| formula | symmetry | system | theory | remark | result | experimental value |
|---|---|---|---|---|---|---|
| Ba1 Dy2 Ni1 O5 | #71 | - | HSE06 | 4f moments left out | largest atomic moment 1.62 μB; magnetisation 0.00 T; lead of parallel spins over the best other order -57 meV per magnetic atom | - |
| Ir1 K1 O3 | #221 | - | r2SCAN | - | volume 11.9 Å³/atom | - |
| Cu1 Ga1 Mg2 S4 | #121 | - | r2SCAN+rVV10 | - | bulk modulus 72 GPa | - |
| Sr3Ta2O7 | I4/mmm | - | r2SCAN | - | density 7.31 g/cm³; energy above competing phases 78 meV/atom; cohesive energy 6.53 eV/atom; states at Fermi level 0.20 per eV per atom | - |
| Ni2 Sc2 Sn1 (130) surface | #65 | nonmagnetic calculation | r2SCAN | - | work function 4.08 eV | - |
| Mn3Al | I4/mmm | - | r2SCAN | - | volume 13.4 Å³/atom | - |
| B1 Co1 W1 | #62 | - | r2SCAN | - | formation energy -0.37 eV/atom | - |
| Fe2AlB2 MAB phase (111) surface | - | - | r2SCAN | - | work function 4.87 eV | - |
| Hf1 Mo1 Nb2 | #71 | - | r2SCAN | - | calculated band gap 0.00 eV | - |
| Ag1 As2 La1 Zn1 | #11 | - | HSE06 | - | calculated band gap 0.68 eV | - |
| W2MnB2 | P4/mbm | double counting: following, bands: r2scan, kelvin: 600 | r2SCAN+DMFT at 600 K, paramagnetic | - | paramagnet's gap by DMFT 0.0 eV; largest instantaneous local moment along one axis by DMFT 2.298 μB | - |
| Ag1 Ni4 Sc1 | #216 | - | r2SCAN | - | shear modulus 82 GPa; Young's modulus 211 GPa | - |
| Nb1 O8 V3 | #8 | - | r2SCAN+DMFT at 600 K, paramagnetic | - | largest instantaneous local moment along one axis by DMFT 2.13 μB; paramagnet's largest lasting local moment along one axis by DMFT 1.88 μB | - |
| Gd2Ti2O7 | Fd-3m | - | HSE06 | - | calculated least direct gap 4.49 eV | band gap 3.5 eV (cubic pyrochlore) |
| N2 Sr1 Zr1 | #166 | - | r2SCAN | - | shear modulus 117 GPa; Young's modulus 283 GPa | - |
| Ca4 Se5 Y1 | #139 | - | r2SCAN | - | volume 25.4 Å³/atom | - |
| Al1 H6 Li1 Mg1 | #150 | - | r2SCANh | - | calculated band gap 4.73 eV | - |
| Al1 Ga2 Te3 | #12 | - | a photovoltaic cell's simulation (drift-diffusion, with HSE06's gap and AMSET on r2SCAN's bands) | - | cell efficiency under the laser at 405 nm 39.8 %; fill factor under the laser at 405 nm 87 %; short-circuit current per watt under the laser at 405 nm 326 mA/W; open-circuit voltage under the laser at 405 nm 1.41 V | - |
| As2 Mg1 O6 | #162 | - | r2SCAN | - | bulk modulus 152 GPa | - |
| Ba1 Cu3 O4 | #65 | - | r2SCAN | - | volume 14.9 Å³/atom | volume 14.97 Å³/atom (diffraction) |
| Bi1 S1 | #164 | - | r2SCAN+rVV10 | - | density 7.25 g/cm³; energy above competing phases 40 meV/atom; cohesive energy 3.15 eV/atom; states at Fermi level 0.09 per eV per atom | Bi1 S1 (phase not stated): density 7.7 g/cm³ |
| Ag2 Si1 Te3 | #44 | - | r2SCAN+rVV10 | - | net magnetic moment 0.00 μB/atom | - |
| Ga1 Sb1 Ti6 | #200 | - | r2SCAN | - | bulk modulus 117 GPa | - |
| Au3 Ga4 Sr1 | #123 | - | r2SCAN | - | net magnetic moment 0.00 μB/atom | - |